Computed values

1. Cd4ZnS5 (Cm, #8), silver atom occupying a cadmium lattice site (Ag(Cd)) (site 4 of 4), 1 in 12: r2SCAN calculated largest gap near E_F 1.373 eV, calculated E_LUMO − E_HOMO 0.000 eV
2. CsK3Au2Sb2 (Pm), neutral Au-on-K antisite (site 3 of 3), 32-atom cell: HSE06 calculated largest gap near E_F 1.415 eV, calculated E_LUMO − E_HOMO 1.415 eV
3. Mg4SnSiO8 (P3m1, #156): AK13 calculated largest gap near E_F 4.336 eV, calculated E_LUMO − E_HOMO 4.336 eV
4. Sr2CaWN4 (Pmn2_1, #31): HSE06 calculated largest gap near E_F 3.121 eV, calculated E_LUMO − E_HOMO 3.121 eV
5. zircon-type ScVO4 (I41/amd), Bi substituting for Sc, 1 in 6: BLYP calculated largest gap near E_F 2.283 eV, calculated E_LUMO − E_HOMO 2.283 eV; vs measured: undoped ScVO4 (I41/amd): optical gap = 3.49 eV (77 K, lowest band of the luminescence excitation spectrum)
6. Bi4Sb2Se4Te5 (P1), P substituting for Sb (next to 4 Se and 2 Te), 1 in 4: r2SCAN+D3(BJ) calculated largest gap near E_F 0.499 eV, calculated E_LUMO − E_HOMO 0.499 eV
7. MgPd3O6 (Cmmm, #65): vdW-DF-C09 calculated largest gap near E_F 0.294 eV, calculated E_LUMO − E_HOMO 0.294 eV
8. In2Ga3AlSb6 (Pm, #6), neutral aluminum-on-gallium antisite defect (Al(Ga)) (site 3 of 3), 24-atom cell: HISS calculated largest gap near E_F 0.940 eV, calculated E_LUMO − E_HOMO 0.940 eV
9. KTlO2 (R-3m, #166): DD-r2SCANH calculated largest gap near E_F 2.851 eV, calculated E_LUMO − E_HOMO 2.851 eV
10. orthorhombic MgSiN2 (Pna2_1, #33), selenium atom occupying a nitrogen lattice site (Se(N)) (site 2 of 2), 6.25% Se: HISS calculated largest gap near E_F 3.056 eV, calculated E_LUMO − E_HOMO 2.152 eV, net magnetic moment of the simulation cell (spin only) 1 Bohr magnetons, max. atomic spin moment m_s 0.089 Bohr magnetons; vs measured: undoped MgSiN2 (wurtzite-type superstructure, orthorhombic, Pna21): band gap = 5.6 eV (powder, X-ray absorption and emission spectroscopy)
11. Y2Sc3AlN6 (Pm), S substituting for N (site 1 of 6), 1 in 12: r2SCAN+rVV10 calculated largest gap near E_F 0.679 eV, calculated E_LUMO − E_HOMO 0.000 eV
12. ScAl3N4 (Amm2): r2SCAN calculated largest gap near E_F 3.389 eV, calculated E_LUMO − E_HOMO 3.389 eV